First-principles data

formula & space group & system & functional & remark & result & experimental value \\
\hline
FeS & P4/nmm & +2% uniaxial deformation along [100] & DFT (LDA) & - & density of states within about 0.2 eV of the Fermi level 0.530 states/eV per atom; mean Fermi velocity 3.110 10⁵ m/s; energy relative to the unstrained cell 1.597 meV/atom; uniaxial stress, positive in tension 1.779 GPa & - \\
CuAg & I4$_1$/amd & - & DFT-r2SCAN & - & volume 14.4 Å³ per atom & - \\
SnCd$_2$Te$_3$ & Pmn2$_1$ & - & HSE12s & - & calculated band gap 1.80 eV & - \\
Zr$_3$Te & Pm$\bar{3}$n & - & PET-OMAD-S (machine-learned potential) & - & shear modulus (Hill average) 45.33 GPa; Young's modulus (Hill average) 118.2 GPa; elastic constant C11 187.5 GPa; elastic constant C12 56.91 GPa; elastic constant C44 35.37 GPa; Poisson's ratio (Hill average) 0.304 & - \\
IrPt$_2$Al$_2$ & P$\bar{3}$m1 & at 20 GPa & PET-OMAD-S (machine-learned potential) & without LO-TO splitting & highest zone-center phonon frequency 424 cm⁻¹ & - \\
CaCd2ZnTe4 & I-4 & - & DFT (LDA) & - & volume 33.4 Å³ per atom & - \\
MgZnCdGe$_3$As$_6$ & P1 & - & DFT-r2SCAN & - & density of states within about 0.4 eV of the Fermi level 0.125 states/eV per atom; highest zone-centre vibration of the computed cell 319.9 cm⁻¹; energy of mixing from MgZn2Ge3As6 and MgCd2Ge3As6 in the C2 structure 4.243 meV/atom & - \\
RbAuS$_2$ & Pmmm & keeping the KAuS$_2$ lattice & PBE0 & - & calculated smallest direct gap 2.651 eV & - \\
Ru$_2$RhPt & P2/m & - & DFT-PBEsol & - & bulk modulus 321 GPa & - \\
In$_2$GaAlSe$_4$ & C2 & biaxial ε$_∥$ = +3%, (001) plane & DFT-HSE06 & - & calculated smallest direct gap 2.268 eV & - \\
SnCSi & Imm2 & +2.4% biaxial strain in the (001) plane, other dimensions held & CHGNet 0.3.0 (machine-learned potential) & - & energy relative to the unstrained cell 14.66 meV/atom; mean in-plane stress, positive in tension 5.282 GPa & - \\
Ag2MgSiO4 & C2/m & - & DFT-r2SCAN & doubtful & hole mass (harmonic mean over directions) 1.048 m_e & - \\
FeRu$_3$Al$_4$ & P4/mmm & - & PBEsol+DMFT & - & largest lasting moment of a d shell in the paramagnet 1.622 μB; largest instantaneous moment of a d shell 2.170 μB; mass enhancement of the quasiparticles 2.641 & - \\
MgZn$_2$O$_3$ & P3m1 & - & PET-OMAD-S+D3(BJ) (machine-learned potential) & - & volume 11.6 Å³ per atom & - \\
BaSrMg4As4 & C2/m & - & PET-OMAD-S (machine-learned potential) & - & volume 25.6 Å³ per atom & - \\
SrMgAl$_4$ & P6/mmm & +1% uniaxial deformation along [11$\bar{2}$0] & PET-MAD-S 1.6 (machine-learned potential) & - & lowest optical phonon at the zone centre (negative if imaginary) 103.6 cm⁻¹ & - \\
rhombohedral BaTiO$_3$ & - & -1.6% uniaxial deformation along [1$\bar{1}$00] & DFT-r2SCAN & without LO-TO splitting & highest zone-center phonon frequency 530 cm⁻¹ & unstrained BaTiO3 (R3m): highest zone-centre phonon = 522 cm⁻¹ (single crystal, Raman scattering) \\
Na$_2$TlInF$_6$ & R3 & strained +3% in shear between [0001] and [11$\bar{2}$0] & DFT-r2SCAN & - & energy relative to the unstrained cell 0.585 meV/atom; shear stress 0.390 GPa & - \\
Zn$_4$TeS$_3$ & P6$_3$mc & - & DFT-HSE06 & doubtful: it includes the strain energy of another functional's geometry & energy of mixing from ZnS and ZnTe in the P63mc structure 38.07 meV/atom & - \\
Ti$_3$RuAg$_4$ & P4/mmm & - & DFT-r2SCAN & - & density of states within about 0.2 eV of the Fermi level 0.669 states/eV per atom; largest spin moment on one atom 0.890 μB & - \\
Ba2SrY4O9 & R3 & - & evGW0@PBEsol & - & calculated band gap 5.06 eV & - \\
Rb$_2$Sn$_2$PSb & P3m1 & - & optB86b-vdW & - & hole mass (harmonic mean over directions) 0.224 m_e & - \\
Cs$_4$Sn$_4$BrCl$_{11}$ & Pm & - & DFT-PBEsol & - & mean electron effective mass 0.88 electron masses & - \\
KNi$_2$Se$_2$ & I4/mmm & - & mBEEF & - & density of states within about 0.2 eV of the Fermi level 1.138 states/eV per atom & - \\